PBEsol gives the (110) surface plane of half-Heusler RhHfAs (F4̄3m, No. 216) (12.7 Å thick layer) a work function of 4.01 eV.
AM05 gives the point defect Sb_As (site 2 of 2) in Sc₅As₄Se (C2/m, No. 12) (1 out of 12) (remark: doubtful: it includes the strain energy of another functional's geometry) a substitution energy of 1.27 eV.
PBEsol+U predicts that U₃ReO₁₂ (uranium rhenium oxide) (Im3̄m, No. 229) has a net moment of 0.06 μB per atom.
RS-DDH predicts that Zn substituting for Se (site 2 of 2) in γ-GaSe (R3m) (1 in 14) has a computed gap between filled and empty levels of 0.802 eV, a net spin moment of the cell of 2 μB and a largest spin moment on one atom of 0.216 μB.
r2SCAN gives a vanadium-on-Mn substitution in MnPd₅S (manganese palladium sulfide) (P4/mmm, No. 123) (1 out of 4) a lattice constant a of 3.941 Å, a lattice constant c of 6.838 Å, a mean distance from the doped site to its 12 nearest neighbours of 2.758 Å and a change in volume per atom of -0.069 %.
LDA predicts that intermetallic Co₂Al₃ (I4/mmm, No. 139) has a density of states within about 0.2 eV of the Fermi level of 0.465 states/eV per atom, a spin polarisation near the Fermi level of -0.98 % and a largest spin moment on one atom of 0.515 μB.
MS-B86bl predicts that Ge substituting for Ti in TiRh3 (Pm-3m) (1 in 8) (remark: doubtful: it includes the strain energy of another functional's geometry) has a substitution energy of 1.46 eV.
rev-vdW-DF2 predicts that the (100) surface of FePt (C2/m) (17.3 Å film) has a density of states within about 0.2 eV of the Fermi level of 0.854 states/eV per atom, a spin polarisation near the Fermi level of -47.23 % and a largest spin moment on one atom of 2.946 μB.
rev-vdW-DF2 predicts that HgZn3S3Se (R3m) has a mean electron mass of 0.09 electron masses.
MACE-MPA-0+D3(BJ) (machine-learned potential) predicts that Au4In4Te3Se5 (P1) has a volume of 30.1 Å³ per atom.
HISS predicts that the (010) surface plane of intermetallic CaMg₃Zn (P2₁/m, No. 11) (8.5 Å thick layer) has a work function of 3.36 eV.
PBEsol predicts that the (110) surface plane of intermetallic Ba₅Zn₄Ga (P4/mmm, No. 123) (8.5 Å thick layer) has a work function of 2.59 eV.
LDA gives a neutral Ta-on-Nb antisite (site 2 of 2) in Ta4Nb2TiC7 (Cm) (42-atom cell, from the pure elements) (remark: doubtful: it includes the strain energy of another functional's geometry) a defect formation energy of -0.26 eV.
r2SCAN gives the neutral point defect Pt_La in La₂Pt₄SnSi₃ (lanthanum platinum tin silicide) (P4̄m2, No. 115) (30-site supercell) a density of states within about 0.4 eV of the Fermi level of 0.424 states/eV per atom.
In experiments on Ru2Si (Pnma), the density is 9.749 g/cm³ (X-ray). r2SCAN gives Ru2Si (Pnma) a lattice constant a of 5.272 Å, a lattice constant b of 4.010 Å, a lattice constant c of 7.395 Å, a density of 9.781 g/cm³, a mean distance to the nearest neighbour of 2.446 Å and a mean distance from Si to its 10 nearest neighbours of 2.583 Å.
HISS gives ZnCd₃S₃Te (P1, No. 1) a computed widest gap near the Fermi level of 1.803 eV and a computed gap between filled and empty levels of 1.803 eV.
SevenNet-l3i5+D3(BJ) (machine-learned potential) predicts that a neutral O vacancy (site 2 of 4) in CaPbSn2O6 (Amm2) (30-atom cell, from the pure elements) has a defect formation energy of 3.35 eV.
In the lab, Sc2Si2O7 (beta (type C), C2/m) shows a Young's modulus of 229 GPa (ceramic, 300 K, nanoindentation). SevenNet-0 (machine-learned potential) predicts that pyrochlore scandium disilicate (Fd3̄m, No. 227) has a shear modulus (Hill average) of 141.0 GPa, a Young's modulus (Hill average) of 354.4 GPa, an elastic constant C11 of 466.2 GPa, an elastic constant C12 of 131.5 GPa, an elastic constant C44 of 125.7 GPa and a Poisson's ratio (Hill average) of 0.257.
PBEsol+SOC gives a thin (110)-oriented layer of intermetallic MgLaYAl (~8 Å thick) a density of states within about 0.2 eV of the Fermi level of 0.928 states/eV per atom.
MS2 predicts that Cs4BeP2 (R-3m) has a computed band gap of 1.45 eV.
PET-MAD-S 1.6 (machine-learned potential) predicts that YSc₂In₂N₅ (yttrium scandium indium nitride) (R3m, No. 160) has an energy of formation of -1.25 eV per atom.
SCC-DFTB (tight binding) gives the (101̄1) surface plane of hcp silver (P6₃/mmc, No. 194) (8.8 Å thick layer) a density of states within about 0.2 eV of the Fermi level of 0.332 states/eV per atom.
mBEEF predicts that the (101̄1) surface plane of intermetallic La₄InGa₂ (R3̄m, No. 166) (8.9 Å thick layer) has a density of states within about 0.2 eV of the Fermi level of 0.740 states/eV per atom.
r2SCAN predicts that intermetallic Ta₂RuCo₂Ni₃ (Amm2, No. 38) has a Poisson's ratio (Hill average) of 0.283, a longitudinal speed of sound in a polycrystal of 5.663 km/s, a transverse speed of sound in a polycrystal of 3.116 km/s and an elastic Debye temperature of 446.1 K.